First-principles data

Compound; Symmetry; measured; Method; Result
NaCu4S4; P-3m1; -; PBEsol; atomic volume 16.3 Å^3/atom
lanthanum zinc arsenide LaZn3As3; P6_3/mmc, hexagonal; -; HSE06; calculated band-gap energy 0.57 eV
MgGa2Te4; R-3m; -; r2SCAN+rVV10; ΔEf -0.55 eV atom⁻¹
HfGeSe; P4/nmm; -; r2SCAN; incompressibility 117 GPa
lithium thallium oxide LiTlO2; I4_1/amd, tetragonal; -; r2SCAN; "crystallographic density Dx 8.46 g/cm³; formation energy with respect to competing phases 33 meV/atom; cohesive energy (E_coh) 3.57 eV atom⁻¹"
Ta2Co3Si; P63/mmc; -; r2SCAN; "crystallographic density Dx 12.55 g/cm³; formation energy with respect to competing phases 14 meV/atom; cohesive energy (E_coh) 6.19 eV atom⁻¹; DOS at EF 0.92 per eV per atom"
tungsten cobalt nickel silicide W2Co2NiSi; Cmcm, orthorhombic; -; r2SCAN; atomic volume 12.1 Å^3/atom
intermetallic Pt3Au; R-3m, rhombohedral; -; r2SCAN; "crystallographic density Dx 20.56 g/cm³; formation energy with respect to competing phases 30 meV/atom; cohesive energy (E_coh) 5.09 eV atom⁻¹; DOS at EF 1.26 per eV per atom"
strontium nickel nitride Sr6Ni3N; P-3m1, trigonal; -; r2SCAN; atomic volume 32.3 Å^3/atom
AgTeI; P4_122, tetragonal; -; r2SCAN+rVV10; atomic volume 33.6 Å^3/atom
antiperovskite Ca3GeN; -; volume 21.53 Å³/atom (diffraction); r2SCAN+rVV10; atomic volume 21.8 Å^3/atom
RbV2HS2; P4/mmm, tetragonal; -; HSE06; net magnetic moment μ 0.00 μ_B/atom